YAlCO in P63mc was studied in r²SCAN (remark: without LO-TO splitting), where its highest phonon wavenumber at q = 0 (without LO–TO splitting) equals 797 1/cm.
double perovskite Cs$_2$KScCl$_6$ was studied in r2SCAN+rVV10 (remark: has imaginary modes; without LO-TO splitting), where its highest phonon wavenumber at q = 0 (without LO–TO splitting) equals 313 1/cm.
Within r²SCAN, monoclinic Sn$_2$Nb$_2$O$_7$ in C2/m (remark: without LO-TO splitting) is found to have a highest phonon wavenumber at q = 0 (without LO–TO splitting) of 832 1/cm.
tetragonal ZnGeN$_2$ in I$\bar{4}$2d was studied in r²SCAN (remark: without LO-TO splitting), where its highest phonon wavenumber at q = 0 (without LO–TO splitting) equals 766 1/cm. Experiment gives ZnGeN2 (Pna21) a highest zone-centre phonon of 785.9 cm⁻¹ (single crystal, polarized micro-Raman).
monoclinic Cu$_2$CdSiTe$_2$S$_2$ in C2 was studied in r²SCAN (remark: without LO-TO splitting), where its highest phonon wavenumber at q = 0 (without LO–TO splitting) equals 464 1/cm.
rhombohedral Fr$_2$KGa$_3$F$_{12}$ in R$\bar{3}$m was studied in r²SCAN (remark: has imaginary modes; without LO-TO splitting), where its highest phonon wavenumber at q = 0 (without LO–TO splitting) equals 595 1/cm.
c-Na$_3$PS$_4$ was studied in r²SCAN (remark: without LO-TO splitting), where its highest phonon wavenumber at q = 0 (without LO–TO splitting) equals 523 1/cm. Experiment gives Na3PS4 (P-421c) a highest zone-centre phonon of 570 cm⁻¹ (powder, 100 K, Raman).
monoclinic Cu$_2$As$_2$O$_7$ in C2/c was studied in r²SCAN (remark: without LO-TO splitting), where its highest phonon wavenumber at q = 0 (without LO–TO splitting) equals 934 1/cm.
monoclinic CuP$_3$O$_9$ in Cc was studied in r²SCAN (remark: has imaginary modes; without LO-TO splitting), where its highest phonon wavenumber at q = 0 (without LO–TO splitting) equals 1275 1/cm.
gamma-TeO$_2$ was studied in r²SCAN (remark: without LO-TO splitting), where its highest phonon wavenumber at q = 0 (without LO–TO splitting) equals 812 1/cm. Experiment gives TeO2 (P43212) a highest zone-centre phonon of 786 cm⁻¹ (single crystal, 85 K, Raman scattering).
Within r2SCAN+rVV10, Ag2CdSnTe4 in I-42m (remark: without LO-TO splitting) is found to have a highest phonon wavenumber at q = 0 (without LO–TO splitting) of 186 1/cm.
Within r²SCAN, tetragonal ordered Mg$_{0.5}$Hg$_{0.5}$S in I$\bar{4}$2d (remark: without LO-TO splitting) is found to have a highest phonon wavenumber at q = 0 (without LO–TO splitting) of 356 1/cm.